Task: estimate the MACE-MPA-0+D3(BJ) (machine-learned potential) result for Bi5SbTe2S7 (Cm).
Answer: mean atomic volume 28 A^3/atom

Q: What does r²SCAN give for the lanthanum platinum gallium germanide La2Pt2Ga3Ge3 (C2)?
A: The mean atomic volume is 20 A^3/atom.

Q: What does PET-OMat-S (machine-learned potential) give for Ag16SiGe (C2/m)?
A: The mean atomic volume is 18 A^3/atom.

Task: estimate the r2SCAN+D3(BJ)-ATM result for In5GaSe3S3 (Cm).
Answer: mean atomic volume 27 A^3/atom

Q: What does PET-OMAD-S (machine-learned potential) give for the lithium strontium arsenide LiSrAs (Pnma)?
A: The mean atomic volume is 23 A^3/atom.
Experiment gives LiSrAs (Pnma) a volume of 23.13 Å³/atom (295 K, diffraction).

Task: estimate the PBEsol result for the Co-Ag compound Co2Ag (P-3m1).
Answer: mean atomic volume 13 A^3/atom

Task: estimate the SevenNet-l3i5 (machine-learned potential) result for VNi7 (Amm2).
Answer: mean atomic volume 11 A^3/atom

Task: estimate the EAM (force field) result for the Zr-Pd-Cu compound ZrPd2Cu (I4/mmm) (remark: doubtful: it relaxed to a cell whose proportions differ from the given one's by over 8%).
Answer: mean atomic volume 16 A^3/atom

Q: What does r²SCAN give for the Cr-Ni compound CrNi4 (I4/m)?
A: The mean atomic volume is 10 A^3/atom.

Q: What does r2SCAN+rVV10 give for the niobium vanadium telluride NbV3Te8 (R-3m)?
A: The mean atomic volume is 27 A^3/atom.

Task: estimate the LC-ωPBE result for Rb3Lu2ScPo6 (C2/m).
Answer: mean atomic volume 37 A^3/atom

Task: estimate the r²SCAN result for the Zr-W-Cr-Mo compound Zr2WCr2Mo (C2/m).
Answer: mean atomic volume 17 A^3/atom

Q: What does r²SCAN give for CdHgS2 (R3m)?
A: The mean atomic volume is 26 A^3/atom.

Q: What does PBEsol give for the W-Rh compound WRh (Pmma)?
A: The mean atomic volume is 14 A^3/atom.

Q: What does PBEsol give for the barium copper fluoride Ba2CuF6 (Cmce)?
A: The mean atomic volume is 15 A^3/atom.
Experiment gives it a volume of 15.09 Å³/atom (diffraction).

Q: What does MS-PBEl give for Li2TlAsSeS3 (Cm)?
A: The mean atomic volume is 24 A^3/atom.